First-principles data

Formula; Space group; System; Method; Result; measured
Cs₆OCl₄; R-3c; (0001) biaxial strain, ε = +2%; PBE; average volume per atom 42.0 A^3/atom; unstrained Cs6OCl4 (R-3c): volume 38.18 Å³/atom (diffraction)
LiCrAsCl; P3m1; -; PBE; formation energy from the elements -0.69 eV/atom; -
ordered CoNiSi₀.₅Ge₀.₅; P3m1; -; PET-OMat-S (machine-learned potential); average volume per atom 11.2 A^3/atom; -
ordered In₀.₅Ga₀.₅S₀.₅Se₀.₅; -; 2D sheet, uniaxial strain of -1% parallel to the shortest primitive vector; PBE; conduction-band effective mass 0.20 m₀; -